Calculated properties

orthorhombic MoMg3N4 in Pmn21, #31 by DFT (r2SCAN) => bulk modulus 128 GPa
tetragonal GaMg2CuS4 in I-42m, #121 by DFT (r2SCAN) => bulk modulus 70 GPa
cubic Sc2Mn2O7 in Fd-3m, #227 by r2SCAN+U => bulk modulus 225 GPa
K3Cu3P2 in R-3m by DFT (r2SCAN) => bulk modulus 30 GPa
Zn2V4O9 in P-1 by r2SCAN+U => bulk modulus 203 GPa
orthorhombic Ni5Fe7 in Cmmm, #65 by DFT (r2SCAN) => bulk modulus 187 GPa
Sc2Re2B2C in C2/m by DFT (r2SCAN) => bulk modulus 220 GPa
Sc3MgCo2 in P4/mmm by DFT (r2SCAN) => bulk modulus 72 GPa
monoclinic V7Ba8O22 in C2/m, #12 by r2SCAN+U => bulk modulus 96 GPa
tetragonal Ga4GeSb2Se in I-4, #82 by DFT (r2SCAN) => bulk modulus 56 GPa
trigonal ZnNi3Ti2 in P-3m1, #164 by DFT (PBEsol) => bulk modulus 176 GPa
hexagonal TaN (tantalum nitride) in P-62m, #189 by DFT (r2SCAN) => bulk modulus 327 GPa; vs expt.: bulk modulus = 288 GPa (powder, synchrotron X-ray diffraction in a diamond anvil cell)
tetragonal Co3Fe2 in I4/mmm, #139 by DFT (r2SCAN) => bulk modulus 202 GPa
ThFeAl in C2/m by DFT (r2SCAN) => bulk modulus 86 GPa
tetragonal AlW2 in I4/mmm, #139 by DFT (r2SCAN) => bulk modulus 228 GPa
V3SiN in Cmcm by DFT (r2SCAN) => bulk modulus 237 GPa
tetragonal Nb2TaO6 in P42/mnm, #136 by DFT (r2SCAN) => bulk modulus 243 GPa
hexagonal NbNaS2 in P63/mmc, #194 by DFT (r2SCAN) => bulk modulus 83 GPa
trigonal GaMn3V2 in P-3m1, #164 by DFT (r2SCAN) => bulk modulus 90 GPa
tetragonal Mg2SrH6 in P4/mmm, #123 by DFT (r2SCAN) => bulk modulus 44 GPa
Y3VO6 in R-3 by r2SCAN+U => bulk modulus 159 GPa
double perovskite OsYSr2O6 by DFT (r2SCAN) => bulk modulus 153 GPa
monoclinic V3TiO9 in C2/m, #12 by r2SCAN+U => bulk modulus 136 GPa
Ti2VO4 in Fdd2 by r2SCAN+U => bulk modulus 176 GPa